Computed values

We ran GGA-PBEsol on Na₃LiSr₂O₄ (space group Cm, No. 8) (ε_biax = +1% in the (100) plane) and found that its low-frequency dielectric constant is 13.5.

We ran BEEF-vdW on PdPtTe₁₀ (space group P1̄, No. 2) and found that its E_f is -0.10 eV per atom.

When CaMg2P2 (space group P-3m1) (-2.4% uniaxial strain along [0001]) is calculated with PBEsol+D3(BJ), the calculated minimum direct band gap is 2.281 eV.

When LiAlSe₂ (space group P4̄m2, No. 115) is calculated with rVV10, the hole effective mass (harmonic mean over directions) is 0.479 mₑ, the G_VRH is 16.04 GPa, the polycrystalline Young's modulus (Hill) is 39.55 GPa, the c11 is 70.62 GPa and the c12 is 18.49 GPa.

When BaCaSnBi (space group Pmmm, No. 47) is calculated with PET-OMAD-S (machine-learned potential) (remark: without LO-TO splitting), the highest phonon wavenumber at q = 0 (without LO–TO splitting) is 141 cm⁻¹.

We ran HSE on Co₄Al₃Ge (space group Pmmm, No. 47) (remark: doubtful) and found that its E_f is -0.39 eV per atom.

When ScNi₂Al (space group P6₃/mmc, No. 194) is calculated with MS-B86bl, the V/N is 14.6 Å3/atom.

When TiVMo₂O₆ (space group R3, No. 146) (biaxially strained by +3.6% in the (0001) plane, cell otherwise fixed) is calculated with PET-OMat-S (machine-learned potential), the strain energy is 34.53 meV/atom and the mean in-plane stress σ∥ (positive = tensile) is 11.99 GPa.

When TaWGe (space group P4/nmm, No. 129) is calculated with HSE, the E_f is -0.08 eV per atom.

We ran r2SCAN+rVV10 on VTiSn₂C₄ (space group P3m1, No. 156) (in the unit cell of HfTiSn₂C₄) and found that its DOS within ~0.2 eV of EF is 0.372 states/eV per atom.

We ran TASK on Ca₂VO₃ (space group C2/m, No. 12) and found that its magnetic moment is 0.00 Bohr magnetons per atom.

We ran HSE on Mo₅Ir (space group Cmmm, No. 65) and found that its calculated energy gap is 0.00 eV.

When Mg₂SeTe (space group P3m1, No. 156) is calculated with BLYP, the calculated energy gap is 1.86 eV.

When MgAg₂SnSe₄ (space group I4̄2m, No. 121) is calculated with PET-OMAD-S (machine-learned potential), the E_f is -0.44 eV per atom.

We ran HSE on ScAu₂Ga (space group Fm3̄m, No. 225) and found that its calculated energy gap is 0.00 eV.

We ran WC on Sn₃SeTe₂ (space group P3̄m1, No. 164) and found that its V/N is 30.1 Å3/atom.

When ZrTi₄VN₆ (space group R3, No. 146) is calculated with PET-OMat-S (machine-learned potential), the c44 is 73.21 GPa, the Poisson's ratio (Voigt–Reuss–Hill average) is 0.295, the isotropic aggregate VP is 8.346 km s⁻¹, the S-wave velocity of the polycrystalline material is 4.497 km s⁻¹ and the Debye temperature derived from elastic moduli is 696.6 K.

We ran r²SCAN on SrCa2SSe2 (space group Immm) (-3.6% biaxial strain in the (001) plane, other dimensions held) and found that its mean distance to the closest neighbouring atom is 2.879 angstrom, its distance from sulfur to the closest atom in its first coordination shell is 2.876 angstrom and its first-shell S bond distance (max.) is 2.879 angstrom.

When Ba₂ZnAl (space group P4/mmm, No. 123) is calculated with r²SCAN, the basal-plane ρλ is 27.86 10⁻¹⁶ Ω m² and the bulk resistivity × MFP, c direction is 14.53 10⁻¹⁶ Ω m².

We ran GGA-PBEsol on WP (space group P6̄m2, No. 187) and found that its V/N is 14.3 Å3/atom. In experiments on WP (Pnma), the volume is 14.39 Å³/atom (diffraction).

When Y₃Ga₅O₄ (space group C2, No. 5) is calculated with r²SCAN, the E_f is -1.70 eV per atom.

We ran BEEF-vdW on Cs₄BeAs₂ (space group R3̄m, No. 166) and found that its calculated minimum direct band gap is 0.941 eV.

When hexagonal diamond Si (space group P63/mmc) (-0.5% uniaxial strain along [0001]) is calculated with GFN1-xTB (tight binding), the strain energy is 0.264 meV/atom and the uniaxial stress (tension positive) is -0.773 GPa.

We ran LDA on NaLiCdO₂ (space group P3m1, No. 156) (ε_biax = -1.5% in the (112̄0) plane) and found that its calculated energy gap is 0.97 eV.

When K₂CaCdSb₂ (space group P4̄m2, No. 115) is calculated with GGA-PBEsol (remark: doubtful), the low-frequency dielectric constant is 13.7.

When CsRb₂Na₃Bi₂ (space group R3̄m, No. 166) is calculated with MACE-MPA-0 (machine-learned potential), the V/N is 46.4 Å3/atom.

We ran GGA-PBEsol on Al7P2As3Sb2 (space group R3m) and found that its lowest zone-centre optic mode frequency (negative when imaginary) is 35.03 cm⁻¹.

When KScCdF6 (space group P312) is calculated with HSE (remark: doubtful: two programs disagree under PBEsol), the lattice parameter c is 5.520 angstrom.

We ran r²SCAN on MgCuNiAl (space group F4̄3m, No. 216) and found that its E_f is -0.29 eV per atom.

We ran GAM on HfZrC (space group P3m1, No. 156) and found that its lowest zone-centre optic mode frequency (negative when imaginary) is 147.8 cm⁻¹.

When Cu₃WAs₂ (space group P4̄m2, No. 115) is calculated with LDA, the V/N is 14.1 Å3/atom.

When 1T-VSe₂ (space group P3̄m1, No. 164) (ε_biax = +0.8% in the (0001) plane) is calculated with rVV10 (remark: without LO-TO splitting), the highest phonon wavenumber at q = 0 (without LO–TO splitting) is 300 cm⁻¹.